First-principles data

compound & space group & system & theory & remark & result & measured \\
\hline
antiperovskite Sr$_3$SnO & Pm-3m & - & r2SCAN meta-GGA & - & heat of formation -1.71 eV per atom & - \\
Mo$_3$Co$_3$Al$_2$ & R32 & - & PET-OMat-S (machine-learned potential) & without LO-TO splitting & maximum zone-center phonon frequency (no LO-TO splitting) 318 cm^-1 & - \\
Pd$_9$AlIn$_2$ & Immm & - & r2SCAN meta-GGA & - & volumetric mass density 10.83 g/cc; average nearest-neighbor distance 2.694 Å; cell length a 4.130 Å; b 7.298 Å; lattice parameter c 12.36 Å; mean In–neighbor distance (12 nearest neighbors) 2.834 Å & - \\
Mg$_4$LaY & F-43m & - & HSEsol & - & DOS near E$_F$ (about ±0.2 eV) 0.767 states/eV per atom & - \\
V (vanadium) & Fd-3m & - & rSCAN & - & mean atomic volume 13.7 A^3/atom & V (Im-3m): volume 13.85 Å³/atom (300 K, diffraction) \\
KZrSbO$_5$ & C2/c & - & r2SCAN meta-GGA & - & heat of formation -2.37 eV per atom & - \\
W2Mo4RuIr & Pmmm & - & optPBE-vdW & - & mean atomic volume 15.7 A^3/atom & - \\
ferroelectric lithium tantalate & R3c & P = 10 GPa & PET-OMat-S (machine-learned potential) & - & average κ$_L$ at room temperature 10.34 W m-1 K-1; lattice thermal conductivity κ$_⊥$ (normal to c) at room temperature 9.032 W m-1 K-1; c-axis lattice thermal conductivity at room temperature 12.94 W m-1 K-1; mean phonon thermal conductivity κ$_{ph}$ at room temperature, excluding phonon-isotope scattering 10.36 W m-1 K-1 & LiTaO3 (R3c) at ambient pressure: thermal conductivity 4.2 W/(m K) (single crystal); LiTaO3 (trigonal, R3c) at ambient pressure: thermal conductivity 4.4 W/(m K) \\
Pt3Zn5 & Cmmm & - & MACE-MPA-0 (machine-learned potential) & without LO-TO splitting & maximum zone-center phonon frequency (no LO-TO splitting) 199 cm^-1 & - \\
TaRhCoZn & I-4m2 & at 5 GPa & DFT (PBEsol) & - & DOS near E$_F$ (about ±0.2 eV) 0.362 states/eV per atom; mean Fermi speed 5.301 10⁵ m/s & - \\
Y$_2$CoZnC & P4/mmm & - & HSE06 hybrid DFT & - & heat of formation -0.27 eV per atom & - \\
InAlN$_2$ & P3m1 & (11-20) in-plane biaxial strain of +0.5% & DD-PBE0 & - & calculated E$_g$^dir 1.987 eV & Al0.5In0.5N (alloy, wurtzite, P63mc): optical gap 2.56 eV (film, sputtered on sapphire, degenerate n-type 10^20-10^21 cm-3, Burstein-Moss shifted) \\